Crystal, Space group, System, Theory, Remark, Result, measured
α-nickel(II) sulfide, P6_3/mmc, -, LDA, without LO-TO splitting, highest zone-center phonon frequency 309 cm⁻¹, NiS (R3m): highest zone-centre phonon 370 cm⁻¹ (Raman)
WZ aluminum arsenide, -, -, PBE+D3(BJ), -, lowest optical phonon at the zone centre (negative if imaginary) 66.85 cm⁻¹, -
Al4P2AsSb, P-42m, -, PBE, -, formation energy -0.4 eV per atom, -
SiGe, P3m1, -, Tersoff (force field), -, volume 21 Å³ per atom, -
Na2Ge2Se5, Cmcm, "under uniaxial strain of -2.4% in the [010] direction, other dimensions fixed", r2SCAN, -, calculated smallest direct gap 1.867 eV, -
LiCuCoF6, Cmm2, -, PBE+U, -, volume 11 Å³ per atom, -
α-beryllium chloride, -, -, PBEsol+D3(BJ), doubtful: it relaxed to a cell whose proportions differ from the given one's by over 8%, volume 20 Å³ per atom, volume 22.58 Å³/atom (diffraction)
CrFeO3, R32, "biaxially strained by +2.25% in the (11-20) plane, cell otherwise fixed", PBE, -, net magnetic moment 0.0 μB per atom, -
TaSi5C6, P3m1, -, PBEsol, -, volume 11 Å³ per atom, -
MgCdCl4, -, two-dimensional crystal, PBEsol, -, ionization potential 8.0 eV, -
MnFe2Ni9, P-3m1, +0.75% equibiaxial strain in (0001), PBEsol, -, strain normal to the (0001) plane -0.419 %, -
HfSSe, P3m1, "biaxially strained by -3.6% in the (0001) plane, cell otherwise fixed", PBE+D3(BJ), without LO-TO splitting, highest zone-center phonon frequency 328 cm⁻¹, -
NaNbO3, R3m, +0.8% biaxial strain in the (0001) plane, MACE-MPA-0 (machine-learned potential), -, volume 13 Å³ per atom, unstrained NaNbO3 (Pbcm): volume 11.92 Å³/atom (diffraction)
CsRbPb2Br6, P4/mmm, -, PBE+D3(BJ), doubtful: it includes the strain energy of another functional's geometry, formation energy -1.5 eV per atom, -
TaWMo2Se8, P-6m2, -, rVV10, doubtful: it includes the strain energy of another functional's geometry, formation energy -0.6 eV per atom, -
LiAgCSe3, Cc, 6 GPa, PBEsol, -, volume 18 Å³ per atom, -